{"formula": "orthorhombic MoGeSi(0 0 1) slab", "sg": "No. 63", "xc": "r2SCAN meta-GGA", "remark": "on (001), next to Mo", "Ea(H₂* dissociation, r2SCAN) [eV]": 0.25, "r2SCAN transition-state energy for H₂ dissociation [eV]": -0.36}
{"formula": "tetragonal Al₆GaFe₄", "sg": "No. 107", "case": "nonmagnetic calculation", "xc": "r2SCAN meta-GGA", "formation energy per atom [eV per atom]": -0.04}
{"formula": "Ta4GeC3", "sg": "P63/mmc", "case": "(0001) surface", "xc": "DFT (PBEsol)", "surface energy σ [J/m^2]": 1.94}
{"formula": "cubic GdHO", "sg": "No. 216", "xc": "an estimate of Ce³⁺'s light (PBEsol ΔSCF and a learned potential's force constants)", "estimated Stokes shift of the Ce³⁺ emission [eV]": 0.24, "estimated spectral width of each of the two luminescence bands of trivalent cerium at 300 K [meV]": 265}
{"formula": "rhombohedral Ni₃Nb₂Si", "sg": "No. 166", "xc": "r2SCAN meta-GGA", "mean E_vac for a set of vacancies [eV]": 2.41}
{"formula": "Y2Zr5O12S", "sg": "P21/m", "xc": "G0W0 with spin-orbit coupling", "calculated energy gap [eV]": 5.17}
{"formula": "triclinic Rb₁₂As₄Se₁₁", "sg": "No. 1", "xc": "HSE06+D3", "formation energy per atom [eV per atom]": -1.00}
{"formula": "triclinic V₂Si₄O₁₃(1 2̄ 0) slab", "sg": "No. 1", "xc": "r2SCAN meta-GGA", "surface energy σ [J/m^2]": 1.15}
{"formula": "monoclinic HfZnCs₂S₄", "sg": "No. 15", "xc": "r²SCAN+rVV10", "net magnetic moment μ [Bohr magnetons per atom]": 0.00}
{"formula": "rhombohedral Pt₃Ni", "sg": "No. 166", "xc": "r2SCAN meta-GGA", "formation energy per atom [eV per atom]": -0.05}
{"formula": "monoclinic Cr₃Se₅", "sg": "No. 10", "xc": "r2SCAN meta-GGA", "formation energy per atom [eV per atom]": -0.67}
{"formula": "monoclinic Hf₁₁PdN₁₆", "sg": "No. 3", "xc": "r²SCANh", "atomic volume [A^3/atom]": 11.0}
{"formula": "monoclinic Al₅Be₂Si₂As₉", "sg": "No. 5", "xc": "r2SCAN meta-GGA", "net magnetic moment μ [Bohr magnetons per atom]": 0.00}
{"formula": "orthorhombic TiAlLaBaO₆", "sg": "No. 47", "xc": "HSE06 hybrid DFT", "calculated minimum vertical gap between the valence and conduction bands [eV]": 3.80, "calculated SOC-corrected band gap [eV]": 3.78}
{"formula": "tetragonal InTcFe₂", "sg": "No. 129", "xc": "r2SCAN meta-GGA", "mass density [g/cm3]": 9.00, "decomposition energy ΔEd (compound minus competing phases) [meV atom⁻¹]": 131, "E_coh [eV per atom]": 4.40, "total density of states (TDOS) at EF [per eV per atom]": 0.63}
{"formula": "LaY3Se4", "sg": "P63/mmc", "xc": "r²SCAN+rVV10", "mass density [g/cm3]": 6.05, "decomposition energy ΔEd (compound minus competing phases) [meV atom⁻¹]": 8, "E_coh [eV per atom]": 5.60, "total density of states (TDOS) at EF [per eV per atom]": 0.49}
{"formula": "cubic GaRbF₃", "sg": "No. 225", "xc": "r2SCAN meta-GGA", "mass density [g/cm3]": 4.22, "E_coh [eV per atom]": 3.99}
{"formula": "tetragonal Zn₂FeTi₂(0 0 1) slab", "sg": "No. 139", "xc": "r2SCAN meta-GGA", "surface energy σ [J/m^2]": 1.29}
{"formula": "cubic Hf₂SiN₄(1 1 1) slab", "sg": "No. 227", "xc": "DFT (PBEsol)", "remark": "perhaps lowered by a distortion", "surface energy σ [J/m^2]": 1.58}
{"formula": "hexagonal Ni₂Co₃Y", "sg": "No. 191", "xc": "r2SCAN meta-GGA", "mass density [g/cm3]": 7.78, "decomposition energy ΔEd (compound minus competing phases) [meV atom⁻¹]": 49, "E_coh [eV per atom]": 4.75, "total density of states (TDOS) at EF [per eV per atom]": 0.90}
{"formula": "hexagonal CdCsAs", "sg": "No. 194", "xc": "HSE06 hybrid DFT", "calculated energy gap [eV]": 0.55}
{"formula": "monoclinic Al₂Te₃", "sg": "No. 9", "experimental value": "Al2Te3 (phase not stated): formation enthalpy = -319 kJ/mol, or -0.6612 eV/atom", "xc": "r2SCAN meta-GGA", "formation energy per atom [eV per atom]": -0.55}
{"formula": "orthorhombic SrB₂O₄", "sg": "No. 60", "xc": "r2SCAN meta-GGA", "area-averaged γ of the equilibrium crystal shape (ECS) [J/m^2]": 0.59, "largest {hkl} Wulff area fraction [%]": 43, "particle flatness (Wulff model)": 1.76, "Wulff shape elongation": 1.25, "ECS sphericity": 0.81, "E_f of a 5 nm nanoparticle [eV per atom]": -2.849}
{"formula": "orthorhombic CdLi₂SiSe₄", "sg": "No. 33", "case": "silver substitutional on cadmium", "xc": "the study of a defect (r²SCAN, against HSE06's band edges, with one trapped carrier's self-interaction removed)", "formation energy of the defect with the Fermi level at mid-gap, under growth conditions that favour it [eV]": -0.04}
{"formula": "orthorhombic ThAl₂La₆BaN₆", "sg": "No. 38", "xc": "r2SCAN meta-GGA", "mass density [g/cm3]": 6.61, "decomposition energy ΔEd (compound minus competing phases) [meV atom⁻¹]": 83, "E_coh [eV per atom]": 5.44, "total density of states (TDOS) at EF [per eV per atom]": 0.41}
{"formula": "rhombohedral Rb₃₁GaB₂F₈Br₂₄Cl₆", "sg": "No. 160", "xc": "r²SCAN+rVV10", "B0 [GPa]": 16}
{"formula": "Ti3Mo2Ru2", "sg": "R-3m", "xc": "r2SCAN meta-GGA", "formation energy per atom [eV per atom]": -0.51}
{"formula": "CeHf2O6", "sg": "Pbcn", "case": "(211) surface", "xc": "r2SCAN meta-GGA", "remark": "perhaps lowered by a distortion", "surface energy σ [J/m^2]": 1.28}
{"formula": "orthorhombic Zn₉Au₂Pd₆Ir", "sg": "No. 65", "xc": "r2SCAN meta-GGA", "B0 [GPa]": 159}
{"formula": "tetragonal AlZn₂Hf(1 0 1) slab", "sg": "No. 123", "xc": "r2SCAN meta-GGA", "work function φ [eV]": 4.08}
{"formula": "cubic Sn₇Co₁₆Fe₈P", "sg": "No. 225", "xc": "r2SCAN meta-GGA", "formation energy per atom [eV per atom]": -0.07}
{"formula": "CrB-type CoY", "sg": "No. 63", "experimental value": "CoY (amorphous): saturation moment per atom = 0.3 μB (film, 4.2 K)", "xc": "r2SCAN meta-GGA", "net magnetic moment μ [Bohr magnetons per atom]": 0.00}